Simulation summary

Calculations on a substitutional As impurity at the vanadium site in α-V2O5 (Pmmn) (As doping level: 25%) with SCAN+rVV10 yield a theoretical largest gap near E_F of 1.277 eV and a theoretical electronic gap between occupied and empty levels of 1.277 eV. In experiments on undoped V2O5 (orthorhombic Pmmn), the optical gap is 2.08 eV (powder, 300 K, UV-vis diffuse reflectance).
With r2SCAN50, we obtain for Cu3VSe2Te2 (Cmm2) (remark: doubtful: the cells may be in different spin or electronic states, so their differences needn't come from the stated change) a theoretical largest gap near E_F of 3.053 eV and a theoretical electronic gap between occupied and empty levels of 3.053 eV.
Calculations on a neutral Cu interstitial in Ga3Al2P3Sb2 (Cm) (30-atom cell) with HSE06 yield a theoretical largest gap near E_F of 0.461 eV and a theoretical electronic gap between occupied and empty levels of 0.000 eV.
Calculations on chalcopyrite AgGaSe2 with HSE06 yield a theoretical largest gap near E_F of 1.419 eV and a theoretical electronic gap between occupied and empty levels of 1.419 eV. In experiments on it, the band gap is 1.76 eV (single crystal, 295 K, optical absorption edge).
Calculations on Si substituting for Pb in rock-salt PbSe (Fm-3m) (1 in 16) with HSE06 yield a theoretical largest gap near E_F of 0.517 eV and a theoretical electronic gap between occupied and empty levels of 0.517 eV. In experiments on undoped PbSe (cubic, Fm-3m), the band gap is 0.27 eV (300 K).
Calculations on a substitutional Sb impurity at the As site in RuAsTe (P-1) (1 out of 12) with sX-LDA yield a theoretical largest gap near E_F of 1.443 eV and a theoretical electronic gap between occupied and empty levels of 1.443 eV.
Calculations on KLi2SbSe4 (I-42m) with HSE06 yield a theoretical largest gap near E_F of 2.250 eV and a theoretical electronic gap between occupied and empty levels of 2.250 eV.
With HSE06, we obtain for Pb substituting for Tl in NaTlO (Pmmn) (1 in 8) a theoretical largest gap near E_F of 0.925 eV, a theoretical electronic gap between occupied and empty levels of 0.000 eV, a total magnetization of the cell of 1 μ_B and a maximum spin magnetic moment on a single atom of 0.057 μ_B.
With HSE06, we obtain for a substitutional P impurity at the Sb site in Ca2Sb2O7 (Fd-3m) (1 out of 8) a theoretical largest gap near E_F of 1.418 eV and a theoretical electronic gap between occupied and empty levels of 1.418 eV. When undoped Ca2Sb2O7 (Imma) is measured, the band gap is 4.02 eV.
With HSE06, we obtain for PbGe4O9 (C2) a theoretical largest gap near E_F of 5.333 eV and a theoretical electronic gap between occupied and empty levels of 5.333 eV.
Calculations on a neutral P-on-Al antisite (site 1 of 2) in Ga3Al3PAs5 (Pmm2) (24-atom cell) with HSE06 yield a theoretical largest gap near E_F of 0.545 eV and a theoretical electronic gap between occupied and empty levels of 0.114 eV.
Calculations on a neutral vacant In site in ordered In0.25Ga0.25Al0.5N (I-42m) (40 atoms per supercell) with PBEsol yield a theoretical largest gap near E_F of 1.264 eV and a theoretical electronic gap between occupied and empty levels of 0.369 eV.
Calculations on a substitutional S impurity at the Se site in a sheet of SbSeCl (1 out of 10) with HSE06 yield a theoretical largest gap near E_F of 1.930 eV and a theoretical electronic gap between occupied and empty levels of 1.930 eV.
Calculations on a substitutional Ag impurity at the Cd site (site 2 of 2) in ordered Mg0.5Cd0.5Se (Cm) (1 out of 8) with r²SCAN yield a theoretical largest gap near E_F of 1.726 eV and a theoretical electronic gap between occupied and empty levels of 0.000 eV.
Calculations on Ga2Al4P3Sb3 (P-4m2) with SCAN+rVV10 yield a theoretical largest gap near E_F of 0.673 eV and a theoretical electronic gap between occupied and empty levels of 0.673 eV.
Calculations on Al substituting for In in InNbO4 (P2/c) (25% Al) with HSE06 yield a theoretical largest gap near E_F of 4.896 eV and a theoretical electronic gap between occupied and empty levels of 4.896 eV.
Calculations on BaSrTiSe4 (P21/m) with HSE06 yield a theoretical largest gap near E_F of 2.641 eV and a theoretical electronic gap between occupied and empty levels of 2.641 eV.
With HSE06, we obtain for a neutral Se-on-Ag antisite in Ag3VSe4 (P-43m) (32-atom cell) a theoretical largest gap near E_F of 0.780 eV, a theoretical electronic gap between occupied and empty levels of 0.780 eV, a total magnetization of the cell of 1 μ_B and a maximum spin magnetic moment on a single atom of 0.978 μ_B.
Calculations on Ruddlesden-Popper Sr2TiO4 (I4/mmm) with HSE06 yield a theoretical largest gap near E_F of 3.531 eV and a theoretical electronic gap between occupied and empty levels of 3.531 eV. In experiments on Sr2TiO4 (I4/mmm), the band gap is 3.33 eV (Ruddlesden-Popper n=1 layered perovskite, tetragonal, powder, UV-Vis diffuse reflectance).
Calculations on a substitutional Cd impurity at the Li site in LiCaSb (Pnma) (1 out of 8) with MVS (remark: doubtful) yield a theoretical largest gap near E_F of 0.778 eV.
Calculations on a substitutional Hg impurity at the Zn site (site 2 of 5) in Cd2Zn5Te7 (P1) (1 out of 10) with HSEsol yield a theoretical largest gap near E_F of 1.596 eV and a theoretical electronic gap between occupied and empty levels of 1.596 eV.
Calculations on a substitutional Re impurity at the Li site in antifluorite Li2O (Re doping level: 3.85%) with HSE06 yield a theoretical largest gap near E_F of 2.570 eV and a theoretical electronic gap between occupied and empty levels of 2.525 eV. In the lab, undoped Li2O (Fm-3m) shows an optical gap of 6.6 eV (optical absorption).
With rVV10, we obtain for a neutral N-on-Ag antisite in AgCN4H4 (P-1) (40-atom cell) a theoretical largest gap near E_F of 1.932 eV and a theoretical electronic gap between occupied and empty levels of 0.420 eV.
With HSE06, we obtain for a substitutional Pb impurity at the In site in ordered In0.25Ga0.25Al0.5P (Amm2) (1 out of 4) a theoretical largest gap near E_F of 1.212 eV and a theoretical electronic gap between occupied and empty levels of 0.000 eV.
With HSE06, we obtain for V substituting for Mg in MgAl2O4 (Cmcm) (1 in 10) a theoretical largest gap near E_F of 3.718 eV, a theoretical electronic gap between occupied and empty levels of 3.718 eV, a total magnetization of the cell of 3 μ_B and a maximum spin magnetic moment on a single atom of 2.353 μ_B.
Calculations on rock-salt SnTe (Fm-3m) with HSE06 yield a theoretical largest gap near E_F of 0.264 eV and a theoretical electronic gap between occupied and empty levels of 0.264 eV. In the lab, it shows a band gap of 0.18 eV (NaCl type, at L).
Calculations on Si substituting for Ge in clinopyroxene MgGeO3 (C2/c) (1 in 8) with r²SCAN yield a theoretical largest gap near E_F of 3.617 eV and a theoretical electronic gap between occupied and empty levels of 3.617 eV. Experimentally, undoped MgGeO3 (Pbca) has an optical gap of 5.68 eV (polycrystal, 295 K, diffuse reflectance).
Calculations on Be substituting for Mg in MgCd2ZnTe4 (Pmm2) (1 in 4) with BEEF-vdW yield a theoretical largest gap near E_F of 1.205 eV and a theoretical electronic gap between occupied and empty levels of 1.205 eV.
Calculations on neutral Se on the S site (next to 3 Ge) in ordered Sn0.5Ge0.5SSe (P3m1) (24 atoms per supercell) with HSE06+D3(BJ) yield a theoretical largest gap near E_F of 0.783 eV and a theoretical electronic gap between occupied and empty levels of 0.783 eV.
Calculations on As substituting for Bi in tetragonal zircon BiVO4 (I41/amd) (1 in 6) with DD-r2SCANH yield a theoretical largest gap near E_F of 4.124 eV and a theoretical electronic gap between occupied and empty levels of 4.124 eV.
With r2SCAN+D3(BJ), we obtain for a neutral As vacancy (site 3 of 5) in GaAl7As8 (Amm2) (64-atom cell) a theoretical largest gap near E_F of 1.204 eV and a theoretical electronic gap between occupied and empty levels of 0.000 eV.
Calculations on Sb substituting for Nb (3-fold site) in Ba5Nb4O15 (P-3m1) (1 in 4) with N12-SX yield a theoretical largest gap near E_F of 3.916 eV and a theoretical electronic gap between occupied and empty levels of 3.916 eV. Measurements on undoped Ba5Nb4O15 (P-3m1) find a band gap of 3.78 eV (powder, diffuse reflectance).